Calculated properties

## TeAsBr (space group C2/m)
HSE06+D3 results
average distance from the Br site to its 2 nearest neighbors: 2.879 Å

## Zr5SnSi2 (space group I4/mcm)
r2SCAN meta-GGA results
E_form: -0.80 eV per atom

## Cs2Cu2ZrTe4 (space group C222)
HSE06 hybrid DFT results
longest Zr–X distance (X = first-shell neighbor): 2.724 Å

## NaLiSnF6 (space group P312)
DFT (PBEsol) results
electron effective mass: 0.72 mₑ

## CdSnMg2Te4 (space group I-4)
r2SCAN meta-GGA results
strong-absorption onset (α = 10 μm⁻¹): 1.828 eV
power reflection coefficient at 589 nm: 27.42 %
index of refraction n for 589 nm light: 2.795
k (589 nm): 1.000
index of refraction n for 193 nm light: 1.488
k (193 nm): 2.086

## Li2Si3O7 (space group Pbcm), -0.8% uniaxial strain along [100]
rigid-ion Morse (force field) results
volume: 12.2 Å³ per atom
experiment: unstrained Li2Si3O7 (Pbcm): volume 11.95 Å³/atom (298 K, diffraction)

## SiO2 (space group P21/c)
DD-RSH-CAM results
calculated direct gap Eg,dir: 11.03 eV
experiment: SiO2 (P42/mnm): optical gap 8.75 eV (single crystal, 290 K, optical absorption threshold)

## CuC2N3 (space group Cmcm), +1.2% shear strain between [001] and [100]
r²SCAN+D3(BJ) results
remark: doubtful
mh* (harmonic average over directions): 1.013 mₑ